PBEsol predicts that cubic Sn5C3 in #215 has a D(E) averaged from about 0.2 eV below to about 0.2 eV above E_F of 0.241 states/eV per atom.
r2SCAN+rVV10 gives a sheet of TaMoTe4 a D(E) averaged from about 0.2 eV below to about 0.2 eV above E_F of 0.638 states/eV per atom.
PBE predicts that rock-salt niobium carbide has a D(E) averaged from about 0.2 eV below to about 0.2 eV above E_F of 0.371 states/eV per atom and a mean Fermi velocity ⟨v_F⟩ of 8.026 10⁵ m/s.
optB88-vdW predicts that orthorhombic copper metasilicate in #31 has a D(E) averaged from about 0.2 eV below to about 0.2 eV above E_F of 0.362 states/eV per atom.
AM05 predicts that SrAg5 in P6/mmm has a D(E) averaged from about 0.2 eV below to about 0.2 eV above E_F of 0.397 states/eV per atom.
PBE gives Hf2Zr2Si3Ge in Pm (-2.4% biaxial strain in the (001) plane) a D(E) averaged from about 0.2 eV below to about 0.2 eV above E_F of 0.266 states/eV per atom.
LDA predicts that MnP-type nickel monosilicide has a D(E) averaged from about 0.2 eV below to about 0.2 eV above E_F of 0.286 states/eV per atom.
LAK predicts that tetragonal CaCd2 in #139 has a D(E) averaged from about 0.2 eV below to about 0.2 eV above E_F of 0.429 states/eV per atom.
rSCAN gives trigonal Ga2NP in #156 (at the lattice parameters of Al2NP) a D(E) averaged from about 0.2 eV below to about 0.2 eV above E_F of 0.057 states/eV per atom.
r2SCAN gives B1 tantalum carbide a D(E) averaged from about 0.2 eV below to about 0.2 eV above E_F of 0.300 states/eV per atom and a mean Fermi velocity ⟨v_F⟩ of 9.977 10⁵ m/s.
PBEsol predicts that a sheet of VNbS4 (+2% biaxial strain in its plane) has a D(E) averaged from about 0.2 eV below to about 0.2 eV above E_F of 0.760 states/eV per atom, a spin polarization around the Fermi energy of -23.78 % and a max. atomic spin moment m_s of 0.537 μ_B.
PBE predicts that cubic Li2AgAl in #225 has a D(E) averaged from about 0.2 eV below to about 0.2 eV above E_F of 0.288 states/eV per atom and a mean Fermi velocity ⟨v_F⟩ of 10.71 10⁵ m/s.
PBEsol gives orthorhombic MgB2Si2 in #58 a D(E) averaged from about 0.2 eV below to about 0.2 eV above E_F of 0.248 states/eV per atom.
r2SCAN predicts that hexagonal niobium phosphide in #186 (remark: doubtful) has a D(E) averaged from about 0.2 eV below to about 0.2 eV above E_F of 0.397 states/eV per atom.
RPBE predicts that cubic Co2CrSi in #225 has a D(E) averaged from about 0.2 eV below to about 0.2 eV above E_F of 0.555 states/eV per atom, a mean Fermi velocity ⟨v_F⟩ of 1.990 10⁵ m/s, a spin polarization around the Fermi energy of 99.96 % and a max. atomic spin moment m_s of 1.978 μ_B.
PBE gives tetragonal Ni3IrGe2Si2 in #107 (-3% uniaxial deformation along [110]) a D(E) averaged from about 0.2 eV below to about 0.2 eV above E_F of 0.223 states/eV per atom, an energy relative to the unstrained structure of 0.914 meV per atom and a tension-positive uniaxial stress of -1.102 GPa.
PBEsol predicts that hexagonal manganese telluride in #194 (remark: doubtful) has a D(E) averaged from about 0.2 eV below to about 0.2 eV above E_F of 0.352 states/eV per atom.
PBE predicts that cubic AlCo in #221 (at the lattice parameters of HfCo) (remark: doubtful) has a D(E) averaged from about 0.2 eV below to about 0.2 eV above E_F of 0.826 states/eV per atom and a spin polarization around the Fermi energy of 17.55 %.
r2SCAN gives Si4GeC3 in P-43m (+2% uniaxial strain along [111]) (remark: doubtful) a D(E) averaged from about 0.2 eV below to about 0.2 eV above E_F of 0.082 states/eV per atom.
PBE predicts that monoclinic Pt2GeSi in #11 (shear strain of +1.12% between the [010] and [001] directions) has a D(E) averaged from about 0.2 eV below to about 0.2 eV above E_F of 0.265 states/eV per atom, an energy relative to the unstrained structure of 0.465 meV per atom and a shearing stress of 0.814 GPa.
PBEsol gives tetragonal TaIrCo2 in #123 a D(E) averaged from about 0.2 eV below to about 0.2 eV above E_F of 0.812 states/eV per atom and a mean Fermi velocity ⟨v_F⟩ of 3.121 10⁵ m/s.
PBEsol predicts that tetragonal Pb2TiTaO6 in #123 (+1.6% uniaxial deformation along [110]) has a D(E) averaged from about 0.2 eV below to about 0.2 eV above E_F of 0.291 states/eV per atom, an energy relative to the unstrained structure of 1.193 meV per atom and a tension-positive uniaxial stress of 2.360 GPa.
PBE predicts that rhombohedral CoAgCu2 in #166 has a D(E) averaged from about 0.2 eV below to about 0.2 eV above E_F of 0.668 states/eV per atom, a mean Fermi velocity ⟨v_F⟩ of 4.300 10⁵ m/s, a spin polarization around the Fermi energy of -53.14 % and a max. atomic spin moment m_s of 1.661 μ_B.
rev-vdW-DF2 predicts that hexagonal zirconium nitride in #194 (-1% uniaxial deformation along [0001]) has a D(E) averaged from about 0.2 eV below to about 0.2 eV above E_F of 0.256 states/eV per atom, an energy relative to the unstrained structure of 1.762 meV per atom and a tension-positive uniaxial stress of -4.920 GPa.
PBEsol predicts that orthorhombic NbRh in #51 (uniaxial ε_[010] = +2%, ε_⊥ = 0) has a D(E) averaged from about 0.2 eV below to about 0.2 eV above E_F of 1.066 states/eV per atom, a mean Fermi velocity ⟨v_F⟩ of 3.850 10⁵ m/s, an energy relative to the unstrained structure of 6.582 meV per atom and a tension-positive uniaxial stress of 7.085 GPa.
PBEsol gives alpha-tungsten diphosphide (under biaxial strain of +2% in the (100) plane) a D(E) averaged from about 0.2 eV below to about 0.2 eV above E_F of 0.271 states/eV per atom, an energy relative to the unstrained structure of 13.79 meV per atom and an average in-plane normal stress (+ tensile, − compressive) of 7.489 GPa.
PBEsol gives orthorhombic HfMoO4 in #65 a D(E) averaged from about 0.2 eV below to about 0.2 eV above E_F of 0.330 states/eV per atom, a spin polarization around the Fermi energy of 98.30 % and a max. atomic spin moment m_s of 1.693 μ_B.
SCAN predicts that Co3Fe in Pm-3m has a D(E) averaged from about 0.2 eV below to about 0.2 eV above E_F of 0.593 states/eV per atom, a mean Fermi velocity ⟨v_F⟩ of 4.810 10⁵ m/s, a spin polarization around the Fermi energy of -58.58 % and a max. atomic spin moment m_s of 2.889 μ_B.
PW91 predicts that Ni in Fm-3m has a D(E) averaged from about 0.2 eV below to about 0.2 eV above E_F of 1.587 states/eV per atom, a mean Fermi velocity ⟨v_F⟩ of 2.924 10⁵ m/s, a spin polarization around the Fermi energy of -78.58 % and a max. atomic spin moment m_s of 0.644 μ_B. In the lab, it shows an ordered moment of 0.62 μB (for Ni, neutron scattering).
LDA predicts that trigonal PbIrPAs in #156 (under biaxial strain of -1% in the (0001) plane) has a D(E) averaged from about 0.2 eV below to about 0.2 eV above E_F of 0.414 states/eV per atom and a mean Fermi velocity ⟨v_F⟩ of 6.702 10⁵ m/s.
RPBE predicts that orthorhombic ZrMoO6 in #25 has a D(E) averaged from about 0.2 eV below to about 0.2 eV above E_F of 0.968 states/eV per atom.
PBEsol predicts that orthorhombic VSnO4 in #65 (shear strain of +1.2% between the [100] and [001] directions) has a D(E) averaged from about 0.2 eV below to about 0.2 eV above E_F of 0.316 states/eV per atom, a spin polarization around the Fermi energy of 99.99 %, a max. atomic spin moment m_s of 1.000 μ_B, an energy relative to the unstrained structure of 0.682 meV per atom and a shearing stress of 1.648 GPa.